ScNi₄Sb₂ in #136 was studied in PBE, where its ΔHf equals -0.4 eV/atom.
Within PBEsol, MgCr2O4 in I41/amd (+3% biaxial strain in the (001) plane) is found to have a net magnetic moment μ of 0.0 μB per atom.
FePd in #221 was studied in rSCAN (remark: not the ground state), where its density of electronic states g(E) within roughly 0.2 eV on either side of the Fermi level equals 1.078 states/eV per atom, its average Fermi velocity equals 3.672 10⁵ m/s, its spin polarization near the Fermi level equals -72.71 % and its maximum local spin moment equals 3.428 μB. Experimentally, FePd (P4/mmm) has an ordered moment of 3.01 μB (for Fe, extrapolated from room temperature to 0 K, by neutron diffraction).
ordered Ba₀.₇₅Sr₀.₂₅O in #221 was studied in r2SCAN+rVV10, where its mean atomic volume equals 20 A^3/atom.
ZrPb in #62 was studied in LDA, where its density of electronic states g(E) within roughly 0.2 eV on either side of the Fermi level equals 0.342 states/eV per atom.
Within PBE, BiSbSe₃ in #9 (+2% biaxial strain in the (100) plane) is found to have a lattice parameter a of 10.72 Å, a lattice constant b of 8.123 Å, a unit-cell edge length c of 7.461 Å, a crystallographic density Dx of 6.050 g/cm^3, a mean nearest-neighbour distance of 2.711 Å and a shortest Sb–X distance (X in the first shell) of 2.668 Å.
Within PBE, Ag₃Sn in #187 (remark: doubtful: it includes the strain energy of another functional's geometry) is found to have a ΔHf of 0.2 eV/atom. Experiment gives Ag3Sn (Pmmn) a formation enthalpy of -18.76 kJ/mol (298.15 K, solid-state EMF at 327-427 K).
Ni5Ga3 in Cmmm was studied in PBEsol, where its mean atomic volume equals 11 A^3/atom. Experiment gives Ni5Ga3 (Cmmm) a volume of 11.92 Å³/atom (diffraction).
LiAgNi₂O₄ in #10 was studied in PET-OMat-S (machine-learned potential), where its mean atomic volume equals 10 A^3/atom.
Within r2SCAN+rVV10, KOs₂S₆ in #227 is found to have a density of electronic states g(E) within roughly 0.4 eV on either side of the Fermi level of 0.805 states/eV per atom.
Within PBEsol, ordered Sn₀.₅Ge₀.₅ in #186 is found to have a crystallographic density Dx of 5.566 g/cm^3, a mean nearest-neighbour distance of 2.643 Å, a lattice parameter a of 4.312 Å, a unit-cell edge length c of 7.089 Å and a minimum nearest-neighbour distance for Sn of 2.643 Å.
Ti₂ZrN₃ in #164 was studied in PBE, where its mean atomic volume equals 10 A^3/atom.
Within PBEsol, InGaAl2P4 in Pmm2 is found to have a lowest zone-center optical phonon frequency (negative if imaginary) of 72.51 1/cm and an average high-frequency dielectric constant of 9.576.
ordered Mg₀.₂₅Zn₀.₇₅O in #121 (-1.5% biaxial strain in the (001) plane) was studied in PBE, where its mean atomic volume equals 12 A^3/atom.
CsRbNaScF₆ in #216 was studied in PBE, where its mean atomic volume equals 17 A^3/atom.
Zn₇S₆Se in #160 was studied in SevenNet-l3i5 (machine-learned potential) (remark: without LO-TO splitting), where its highest phonon wavenumber at q = 0 (without LO–TO splitting) equals 310 1/cm.